Y2O2(O2) [C2/m, monoclinic] was studied in HSE06, where its calculated Eg (direct) equals 5.91 eV.

Within HSE06, half-Heusler LiCaAs is found to have a calculated Eg (direct) of 2.83 eV.

Within HSE06, ordered Mg0.5Hg0.25Zn0.25S [I-42m, tetragonal] is found to have a calculated Eg (direct) of 2.79 eV.

Within HSE06, Li2SrSiSe4 [I-42m, tetragonal] is found to have a calculated Eg (direct) of 2.84 eV.

Within HSE06, Dy2CuGe4O12 [P-1] (remark: 4f levels left out) is found to have a calculated Eg (direct) of 4.69 eV.

monoclinic Gd2MoO6 was studied in HSE06, where its calculated Eg (direct) equals 3.46 eV. In experiments on it, the band gap is 3.28 eV (powder, absorption edge from reflection spectrum).

Within HSE06, Ag2CdSnTe4 [I-4, tetragonal] is found to have a calculated Eg (direct) of 0.77 eV.

Ca6MnN5 [P6_3/mcm, hexagonal] was studied in HSE06, where its calculated Eg (direct) equals 2.37 eV.

Within r2SCAN+U, SrV3O8 [C2/m, monoclinic] is found to have a calculated Eg (direct) of 1.07 eV.

Within r2SCAN+U, Fe11Ga13O32 [P-1] is found to have a calculated Eg (direct) of 0.66 eV.

Within HSE06, KSrBr3 [R-3, rhombohedral] is found to have a calculated Eg (direct) of 5.81 eV.

Within HSE06, Cs3OCl [Pm-3m, cubic] is found to have a calculated Eg (direct) of 1.56 eV.